At the RPBE level, antifluorite Na2Se shows a computed least direct gap of 2.09 eV.
At the HSE06 level, parawollastonite-type CdO3Si shows a lattice constant a of 6.989 Å, a lattice constant b of 7.288 Å, a lattice constant c of 15.159 Å and a cell angle β of 95.10 degrees. When CdO3Si (P21/c) is measured, a = 6.946, b = 7.256, c = 15.07 Å (on the paper's own axes).
According to HSE06, ClTl (Pm-3m) has a computed least direct gap of 2.94 eV. As measured, it has a smallest direct gap of 3.41 eV (CsCl structure, 4.2 K, X6+ to X6-).
According to r2SCAN+rVV10, Na2S6Sn2Zn (Fdd2) has a formation energy of -0.85 eV per atom.